Formula & Space group & System & Method & Remark & Result & experiment \\
\hline
MoWGeSi3 & Cmcm, no. 63 & (0 1 0) slab, 7.9 Å thick film & HISS & - & vacuum work function 4.66 eV & - \\
Mo3WS6Se2 & Imm2, no. 44 & neutral v_Se, 24-atom cell, μi = μi(pure element) & HSE06+D3(BJ) & doubtful: it includes the strain energy of another functional's geometry & formation enthalpy 3.65 eV & - \\
ReSr2BaO6 & I4/m, no. 87 & - & DFT-PBEsol & doubtful: the cell and its end members may not have kept one structure & ΔE_mix vs. I4/m Ba3ReO6 and I4/m Sr3ReO6 88.19 meV per atom & - \\
Zn2Ag2La3Sr & Cm, no. 8 & - & vdW-DF2 & - & density of states within about 0.4 eV of the Fermi energy 0.963 states/eV per atom & - \\
Zn2CuY3 & P4/mmm, no. 123 & (1 0 1) slab, 6.6 Å thick film & DFT-PBEsol & - & density of states within about 0.2 eV of the Fermi energy 1.075 states/eV per atom & - \\
ZrPdAg & P63/mmc & (10-10) surface, 12.3 Å film & r2SCAN+SOC & - & computed band-gap energy 0.00 eV & - \\
β-MgMoO4 & C2/m & Mn substituting for Mg (site 2 of 2), 1 in 8 & r2SCAN+rVV10 & - & computed maximum gap around the Fermi energy 2.043 eV; computed HOMO-LUMO gap 2.043 eV & MgMoO4 (C2/m): optical gap = 4.97 eV (the energy at which the edge's Urbach tails converge, from 100 to 500 K, by optical absorption, on a single crystal) \\
InAu2Lu2 & P4/mbm, no. 127 & (1 0 0) slab, 11.6 Å thick film & PET-OMat-S (machine-learned potential) & - & surface formation energy 1.18 J/m2 & - \\
BiGaCsH & P3m1, no. 156 & - & SevenNet-l3i5 (machine-learned potential) & - & mean atomic volume 32.7 Å^3/atom & - \\
Au3Mg5 & I4/mcm, no. 140 & (1 0 0) slab, 10.6 Å thick film & DFT-HSE06 & - & vacuum work function 3.92 eV & - \\
Ga2ZnPdSc4 & R-3m, no. 166 & (11-20) slab, 11.7 Å thick film & r2SCAN+D3(BJ)-ATM & - & computed band-gap energy 0.00 eV & - \\
GaAlHf4S & P-1, no. 2 & - & DFT-PBEsol & - & computed band-gap energy 0.00 eV & - \\
Nb2WTi2C5 & R3m, no. 160 & neutral v_Ti (site 2 of 2), supercell size: 40 atoms & DFT-HSE06 & - & density of states within about 0.4 eV of the Fermi energy 0.223 states/eV per atom & - \\
In6YLa & P4/mmm, no. 123 & Tl_In (next to 8 In, 2 La and 2 Y), 1/24 substitution & vdW-DF3-opt2 & doubtful: it includes the strain energy of another functional's geometry & energy of substitution 0.23 eV & - \\
Pd3Ir & I4/mmm, no. 139 & neutral O_i, supercell size: 32 atoms & DFT-HSE06 & - & density of states within about 0.4 eV of the Fermi energy 0.869 states/eV per atom & - \\
Al4P2AsSb & P3m1 & (11-20) surface, 4.0 Å film & DFT-HSE06 & - & conduction band minimum below the vacuum level 3.52 eV & - \\
Sc4SiTe3 & I4/mmm, no. 139 & (1 0 0) slab, 5.7 Å thick film & GAM & - & vacuum work function 3.68 eV & - \\
AgCuLiCsBr4 & C2, no. 5 & - & DFT-PBEsol & - & computed band-gap energy 2.17 eV & - \\
delafossite CuInO2 & R-3m & Fe substituting for In, 1 in 7 & DFT-HSE06 & - & computed maximum gap around the Fermi energy 1.869 eV; computed HOMO-LUMO gap 1.869 eV; total spin magnetic moment of the cell 5 Bohr magnetons; largest on-site spin moment 4.233 Bohr magnetons & - \\
MnKF4 & P21/c, no. 14 & neutral O_i, supercell size: 24 atoms & PBEsol+U & - & total spin magnetic moment of the cell 16 Bohr magnetons; largest on-site spin moment 3.852 Bohr magnetons & - \\
ZnPtRhTi & I-4m2, no. 119 & (1 0 0) slab, 4.0 Å thick film & vdW-DF2 & doubtful: it includes the strain energy of another functional's geometry & surface formation energy 1.32 J/m2 & - \\
Sn4Co & I41/acd, no. 142 & (0 0 1) slab, 11.5 Å thick film & DFT (LDA) & doubtful & density of states within about 0.2 eV of the Fermi energy 0.638 states/eV per atom & - \\
LiAgGa2S4 & I-4 & - & DFT-PBEsol & - & low-frequency dielectric constant 8.8 & - \\
Ag4PdLiPt10 & Cmmm, no. 65 & - & DFT-PBEsol & doubtful: it relaxed to a cell whose proportions differ from the given one's by over 8% & formation enthalpy -0.08 eV/atom & - \\
AgGaSO & I212121 & - & optPBE-vdW & - & computed band-gap energy 0.24 eV & - \\
RuIn2 & P4/mmm & neutral In-on-Ru antisite, 24-atom cell, In-rich & DFT-PBEsol & - & formation enthalpy 1.76 eV & - \\
AlGa2InSb4 & P-42m, no. 111 & Ni_Ga, 1/8 substitution & MACE-MPA-0 (machine-learned potential) & - & energy of substitution 0.65 eV & - \\
ZrHfS2Se2 & P21/m, no. 11 & 2D form, 4-layer stack & r2SCAN+D3(BJ) & doubtful: the k-points may have missed a band edge, or a crossing of bands & conduction band minimum below the vacuum level 5.19 eV & - \\
Sn2Zn2AsSb3 & C2, no. 5 & - & DFT-HSE06 & - & computed maximum gap around the Fermi energy 0.423 eV; computed HOMO-LUMO gap 0.423 eV & - \\
Cu2Ag & P3112, no. 151 & - & DFT-HSE06 & - & computed band-gap energy 0.00 eV & - \\
Nb10Si6C & P-31m, no. 162 & neutral v_Si, 34-atom cell, μi = μi(pure element) & DFT-HSE06 & doubtful: it includes the strain energy of another functional's geometry & formation enthalpy 3.67 eV & - \\
Cd3AsCl2Br & Pm, no. 6 & neutral v_Cl (2-fold site), 28-atom cell, μi = μi(pure element) & DFT (LDA) & doubtful: it includes the strain energy of another functional's geometry & formation enthalpy 3.41 eV & - \\